NaTbS2 (R-3m) / HSE06 (remark: 4f levels left out) / calculated band gap 3.17 eV
LiCa3ErO5 (C2) / r2SCANh (remark: 4f levels left out) / calculated band gap 5.21 eV
CoNiB2 (Amm2) / r2SCAN / calculated band gap 0.00 eV
In2Ge2S5 (Pna2_1) / r2SCAN / calculated band gap 2.02 eV
triclinic CuWO4 (P-1) / HSE06 / calculated band gap 3.53 eV [experiment: band gap 2.25 eV]
Ca9Y2O12 (C2/m) / HSE06 / calculated band gap 4.71 eV
InN (P6_3mc) / HSE06 / calculated band gap 0.56 eV [experiment: InN (phase not stated): band gap 0.7 eV (typical value)]
kesterite Cu2ZnGeS4 / DD-r2SCANH with spin-orbit coupling / calculated band gap 2.00 eV [experiment: band gap 2.07 eV (300 K, optical transmission)]
Ag15Cd8ZnGe7BSe32 (P1) / PBEsol / calculated band gap 0.00 eV
Cu24AsSe9S2 (P1) / r2SCAN / calculated band gap 0.00 eV
CaB2C2 (Pbam) / HSE06 / calculated band gap 0.00 eV
MgCrO4 (P3_121) / HSE06 / calculated band gap 4.39 eV
Ca3Mg2As2Te2 (P-3m1) / HSE06 / calculated band gap 2.02 eV
Li2ZrCl6 (P4_2/mnm) / HSE06 / calculated band gap 4.33 eV
Li2GdHfNb20O32 (P1) / HSE06 / calculated band gap 0.90 eV
Na2IrO3 (C2/m) / HSE06 / calculated band gap 0.00 eV [experiment: band gap 0.34 eV (monoclinic layered honeycomb, single crystal, 130 K, angle-integrated photoemission with in-situ potassium deposition)]